1. Ba$_{2}$FePtZn$_{6}$ (Fm$\bar{3}$m, cubic): DFT-PBEsol energy of formation -0.19 eV/atom
2. PtTe2 (Pnma): r2SCAN+D3(BJ) energy of formation -0.37 eV/atom; vs measured: PtTe2 (P-3m1): formation enthalpy -81 kJ/mol (powder, 298.15 K, calorimetry)
3. LiO$_{4}$ScZn$_{2}$ (Ama2, orthorhombic): MACE-MPA-0 (machine-learned potential) energy of formation -2.26 eV/atom
4. Hf$_{5}$S$_{4}$ (I4/m, tetragonal): DFT (r2SCAN) energy of formation -1.26 eV/atom
5. O$_{5}$Sc$_{2}$Sr$_{3}$Te (P4/mmm, tetragonal): hybrid DFT (HSE06) energy of formation -3.10 eV/atom
6. Se$_{8}$Ti$_{3}$Zr (R$\bar{3}$m, rhombohedral): DFT (LDA) (remark: doubtful: it includes the strain energy of another functional's geometry) energy of formation -1.16 eV/atom
7. AlAsIn$_{5}$P$_{5}$ (P3m1, trigonal): TM (remark: doubtful: it includes the strain energy of another functional's geometry) energy of formation -0.20 eV/atom
8. HfSSe (P6$_{3}$mc, hexagonal): r2SCAN+rVV10 (remark: doubtful: it includes the strain energy of another functional's geometry) energy of formation -1.50 eV/atom
9. Ag$_{4}$In$_{3}$Y$_{2}$ (P$\bar{3}$m1, trigonal): AM05 (remark: doubtful: it includes the strain energy of another functional's geometry) energy of formation -0.32 eV/atom
10. CoP$_{2}$Ru (P2$_{1}$/m, monoclinic): DFT-PBEsol energy of formation -0.66 eV/atom
11. SSe$_{4}$Sr$_{5}$ (Immm, orthorhombic): DFT-PBEsol energy of formation -2.10 eV/atom
12. AsCuSSi (R3m, rhombohedral): DFT (LDA) energy of formation -0.34 eV/atom
13. HfS$_{2}$Se$_{2}$Zr (P2/m, monoclinic): r2SCAN+D3(BJ) energy of formation -1.72 eV/atom
14. CMoV$_{2}$ (Cmcm, orthorhombic): DFT-PBEsol energy of formation -0.31 eV/atom
15. SrCd3Ga2 (P6/mmm): PET-OMat-S (machine-learned potential) (remark: doubtful: it relaxed to a cell whose proportions differ from the given one's by over 8%) energy of formation -0.18 eV/atom
16. Hf2TaPtS8 (P3m1): optB88-vdW energy of formation -1.31 eV/atom
17. Cu$_{4}$P$_{3}$Sr (P4/mmm, tetragonal): DFT (r2SCAN) energy of formation -0.46 eV/atom
18. AsBi$_{3}$S$_{3}$Te$_{3}$ (Pm, monoclinic): rev-vdW-DF2 energy of formation -0.26 eV/atom
19. Br$_{5}$ClGeK$_{2}$ (I4mm, tetragonal): hybrid DFT (HSE06) energy of formation -1.24 eV/atom
20. AuIn$_{2}$Sc$_{3}$ (P4/mmm, tetragonal): SOGGA energy of formation -0.60 eV/atom
21. Cd2Hg3S3Se2 (R-3m): DFT (r2SCAN) energy of formation -0.28 eV/atom
22. AlGa$_{2}$N$_{2}$P (P3m1, trigonal): hybrid DFT (HSE06) (remark: doubtful: it includes the strain energy of another functional's geometry) energy of formation -0.51 eV/atom
23. Cd$_{2}$N$_{4}$NbW (P$\bar{6}$m2, hexagonal): RPA@PBEsol (remark: doubtful: it includes the strain energy of another functional's geometry) energy of formation -0.16 eV/atom
24. Co$_{6}$Hf$_{4}$InMg$_{3}$ (Pm, monoclinic): DFT (LDA) (remark: doubtful: it includes the strain energy of another functional's geometry) energy of formation -0.15 eV/atom